DFT results

Bi2FeAlO6 (Pmm2), +2% biaxial strain in the (001) plane, other dimensions held by r²SCAN+rVV10 (remark: not the ground state) -> net magnetization 0.50 Bohr magnetons per atom
Sn3Ge5Se7Te (No. 6) by MS2 (remark: doubtful: it includes the strain energy of another functional's geometry) -> formation energy per atom -0.24 eV per atom
MnZnAl4Te8 (No. 5) by PBEsol -> a-axis lattice constant 13.46 Å, b 5.890 Å, c lattice constant 11.77 Å, ρ 4.938 g/cm³, average nearest-neighbor distance 2.641 Å, β (conventional cell) 115.9 °
tungsten disulfide, two-dimensional (2D) nanosheet, +3.2% in-plane uniaxial strain perpendicular to the shortest lattice vector by PBE -> E_vac − E_VBM 5.64 eV
GeSb2S4 (No. 160), +4.5% uniaxial strain parallel to [11-20] by rev-vdW-DF2 -> volume per atom 23.5 Å³/atom
In2AlP3 (No. 156) by PBE -> formation energy per atom -0.37 eV per atom
TiReS3Se (No. 156), using the WReS3Se cell parameters by PBE+D3(BJ) -> average nearest-neighbor distance 2.410 Å, average Ti-site bond length (6 nearest neighbors) 2.456 Å
Ru2CoNi (P-6m2) by PBEsol -> ρ 11.12 g/cm³, average nearest-neighbor distance 2.509 Å, a-axis lattice constant 2.612 Å, c lattice constant 8.081 Å, average Co-site bond length (12 nearest neighbors) 2.555 Å
Ba3ZrNb2O9 (P-3m1) by MACE-MPA-0 (machine-learned potential) -> volume per atom 14.7 Å³/atom
In2ScAlO6 (No. 8), -3% [100] uniaxial strain, lateral dimensions fixed by PBE -> computed minimum vertical band gap 2.467 eV
HfZrTi3N5 (No. 44) by PET-OMat-S (machine-learned potential) -> formation energy per atom -1.76 eV per atom
CdAl3 (No. 187) by PBEsol -> bulk modulus 75 GPa
Sc4CdPb (No. 187) by MS2 -> DOS near EF (about ±0.2 eV) 1.266 states/eV per atom
TaVO5 (No. 107), 2 GPa by PET-MAD-S 1.6+D3(BJ) (machine-learned potential) -> volume per atom 16.6 Å³/atom [experiment: TaVO5 (Pnma) at ambient pressure: volume 16.19 Å³/atom (diffraction)]
In5PAs2Sb2 (No. 44), under biaxial strain of +3% in the (001) plane by PBE -> a-axis lattice constant 4.605 Å, b 22.99 Å, c lattice constant 6.115 Å, ρ 5.122 g/cm³, average nearest-neighbor distance 2.705 Å, smallest first-neighbour distance of antimony 2.849 Å
thallium monotelluride (No. 140), +2% (100) biaxial strain, out-of-plane dimension fixed by PBEsol (remark: doubtful) -> DOS near EF (about ±0.4 eV) 0.295 states/eV per atom